Simulation summary

1. V7Ir in I4/mmm: DFT (PBEsol) volume per atom 12.9 Å³ per atom
2. FeGe2 in I4/mcm, #140, uniaxial strain ε = +2% along [100]: MACE-MPA-0 (machine-learned potential) volume per atom 14.8 Å³ per atom
3. MoTaSi2C4 in P3m1, #156, P3m1 configuration, 10% heteroatomic pairs: DFT (r2SCAN) volume per atom 11.9 Å³ per atom
4. Ta7Ni in Im-3m: EAM (force field) volume per atom 17.2 Å³ per atom
5. ReRb3H6 in Fm-3m, #225: AM05 volume per atom 17.6 Å³ per atom
6. As2S2Se in R-3m, #166: HSE06+D3 volume per atom 21.2 Å³ per atom
7. ScHfTi5Nb in Amm2: DFT (r2SCAN) volume per atom 18.8 Å³ per atom
8. CuScSeTe in R3m: DFT-LDA volume per atom 25.5 Å³ per atom
9. Cu4CdCaO6 in Pmm2, #25: DFT (PBEsol) volume per atom 11.9 Å³ per atom
10. ordered In0.6Ga0.4P in R-3m, #166: DFT (r2SCAN) volume per atom 19.1 Å³ per atom
11. V4MgCaO10 in Amm2, #38: Hartree-Fock volume per atom 13.6 Å³ per atom
12. rosiaite-type PbSb2O6, under 2.5 GPa pressure: DFT (r2SCAN) volume per atom 14.3 Å³ per atom; vs experiment: PbSb2O6 (P-31m) at ambient pressure: volume = 14.49 Å³/atom (diffraction)